DFT results

As2SSe2 (R-3m), sheet, 2 monolayers; HSEsol; calculated band gap E_g 1.09 eV [experimental value: bulk As2SSe2 (amorphous): optical gap = 1.62 eV (298 K, glass; edge at 15% transmission, 0.178 cm thick (absorption about 8 cm-1), optical transmission)]
PbSn3Te4 (Cmmm); WC; calculated band gap E_g 0.00 eV
Sc3RuCo2Sn3(10-10) slab (P-62m), 6.4-Å-thick slab; PBEsol; calculated band gap E_g 0.00 eV
GaBP2(11-20) slab (P3m1), 8.7-Å-thick slab; PBEsol; calculated band gap E_g 0.80 eV
Sb6S2Te7 (C2/m), (100) surface, 8.3 Å film; HSE12; calculated band gap E_g 1.40 eV
ordered GaP0.4Sb0.6(100) slab (Imm2), 8.3-Å-thick slab; r2SCAN-L; calculated band gap E_g 1.06 eV [experimental value: GaP0.4Sb0.6 (alloy, zinc blende, F-43m): band gap = 1.04 eV (film, 300 K, spectroscopic ellipsometry)]
AlIn5Ga6O18 (P1); HSEsol; calculated band gap E_g 3.50 eV
In2GaAlSe6(110) slab (C2/c), 8.7-Å-thick slab; GW (G₀W₀@r2SCAN); calculated band gap E_g 3.10 eV
Co2VGe2 (I4/mmm); r2SCAN+rVV10; calculated band gap E_g 0.00 eV
YScAsTe (R3m), (11-20) surface, 6.0 Å film; HSE06; calculated band gap E_g 0.00 eV
V5Ru6Zn (Cmmm), (010) surface, 18.9 Å film; PBEsol; calculated band gap E_g 0.00 eV
Ca3Ir2B(100) slab (C2/c), 13.4-Å-thick slab; MVS; calculated band gap E_g 0.00 eV
IrNi5Zn6(010) slab (Cmmm), 6.1-Å-thick slab; HSE12s; calculated band gap E_g 0.00 eV
MgCd2Cl6 (C2/m), sheet, 2 monolayers; HSEsol; calculated band gap E_g 5.30 eV
Mg4La2PtAg (Amm2), (110) surface, 7.8 Å film; HSEsol; calculated band gap E_g 0.00 eV
Ti3Co2Si3 (Cmcm); r2SCAN; calculated band gap E_g 0.00 eV